Formula; Space group; System; Functional; Average volume per atom [Å^3/atom]; experimental value
antifluorite sodium sulfide; Fm3̄m; -; mBEEF; 22; volume = 23.39 Å³/atom (diffraction)
orthorhombic GaAl₃N₃P; Amm2; at 6 GPa; PBEsol; 12; -
rhombohedral Sc₂In₂YN₅; R3m; -; HSE06; 12; -
monoclinic ordered Ga₀.₅In₀.₅As₀.₅P₀.₂₅Sb₀.₂₅; P2; -; TPSSh; 27; -
tetragonal FeCu₂Pt; P4/mmm; -; EAM (force field); 12; -
tetragonal HfPt; P4/nmm; -; AM05; 18; HfPt (Pm-3m): volume = 16.85 Å³/atom (diffraction)
cubic HfRuIrAl; F4̄3m; -1% uniaxial strain along [111]; MACE-MPA-0 (machine-learned potential); 15; -
triclinic scandium dioxide (ScO₂); P1̄; -; PET-OMAD-S (machine-learned potential); 11; -
TaV5; C2/m; -; r2SCAN; 14; -
trigonal In₂HfN₃; P3̄m1; -; r2SCAN+SOC; 13; -
tetragonal NaLiAg₂HfS₄; P4̄2m; +2% biaxial strain in the (001) plane; PBEsol; 25; -
Sn2SeTe; P4/nmm; -; WC; 29; -
Ga5AlP4As2; P3m1; +2% uniaxial strain along [11-20]; PET-OMat-S (machine-learned potential); 22; -
rhombohedral Pb₂CdSn₂S₅; R3̄m; -; r2SCAN; 25; -
trigonal Ga₂AlAsSb₂; P3m1; -; PET-OMat-S (machine-learned potential); 28; -
kesterite-type MgCu₂SnSe₄; -; -; MS1; 24; -
CaF2-type cobalt disilicide; -; +2% biaxial strain in the (111) plane; r2SCAN; 13; unstrained CoSi2 (Fm-3m): volume = 12.87 Å³/atom (diffraction)
tetragonal AuGaSiSe₄; I4̄; -; r2SCAN; 25; -
rhombohedral La₂RuLi₃; R3̄m; -; LDA; 20; -
tetragonal LaFeMoC₂; I4̄m2; -; HSEsol; 13; -
Cs2SrSn2Se4; C2/m; -; PBEsol; 34; -
trigonal RbScGeCl₆; P312; -1.5% biaxial strain in the (10-10) plane; HSE06; 32; -
orthorhombic β-lithium aluminate; -; -; PBEsol; 10; LiAlO2 (P41212): volume = 10.52 Å³/atom (diffraction)
orthorhombic Cd₂HgSeS₂; Imm2; -; r2SCAN+D3(BJ); 26; -